Calculated properties

monoclinic In₃Ga₃Al₂N₈ in Cm, #8, -3% biaxial strain in the (100) plane by DFT (PBE) -> hole eff. mass (directional harmonic avg.) 0.416 m0, E_strain 24.75 meV/atom, mean biaxial stress (tension positive) -10.63 GPa
tetragonal Li₂MgNb₂O₇ in I4/mmm, #139 by r2SCAN+rVV10 -> calculated min. direct gap 2.555 eV
rocksalt zirconium monophosphide, at 5 GPa by LAK -> V/N 18.3 Å³/atom; vs experiment: ZrP (Fm-3m) at ambient pressure: volume 18.30 Å³/atom (diffraction)
monoclinic ordered In₀.₂₅Ga₀.₇₅N in Cm, #8, -0.5% biaxial strain in the (100) plane by HSE06@PBE -> calculated Eg 1.96 eV; vs experiment: In0.25Ga0.75N (alloy, wurtzite, P63mc): band gap 2.71 eV (film, spectroscopic ellipsometry)
hexagonal ZnAl₂GeO₆ in P6̄m2, #187 by DFT (r2SCAN) -> density ρ 4.604 g/cm³, average nearest-neighbour interatomic distance 1.846 Å, length of lattice vector a 3.125 Å, length of lattice vector c 12.28 Å, ⟨d⟩ from the Al site to its 6 NNs 2.038 Å
rhombohedral ordered Cd₀.₅Zn₀.₅Se in R3m, #160, +1% biaxial strain in the (0001) plane by DFT (PBEsol) -> strain component in the direction normal to (0001) -0.739 %
W2IrPt in Pmm2 by DFT (r2SCAN) -> V/N 15.1 Å³/atom
orthorhombic TaW₃Si₈ in Pmmm, #47 by DFT (PBEsol) -> E_f -0.47 eV per atom
Fe2CoNi in Pmmm, -1% uniaxial strain along [010] by DFT (PBEsol) -> density of states within about 0.2 eV of the Fermi energy 1.088 states/eV per atom, average electron speed at the Fermi level 2.793 10⁵ m/s, spin polarization around the Fermi energy -42.37 %, maximum spin magnetic moment on a single atom 2.521 Bohr magnetons
rhombohedral Sc₅N₄P in R3̄m, #166, +3% biaxial strain in the (11-20) plane by MACE-MPA-0 (machine-learned potential) -> V/N 13.3 Å³/atom
tetragonal Ba₆ZrSnO₂ in P4/mmm, #123, +1% uniaxial strain along [001] by PET-MAD-S 1.6 (machine-learned potential) -> V/N 33.4 Å³/atom
hexagonal CoBN₂ in P6̄m2, #187 by PET-OMat-S (machine-learned potential) (remark: doubtful: it includes the strain energy of another functional's geometry) -> E_f 0.13 eV per atom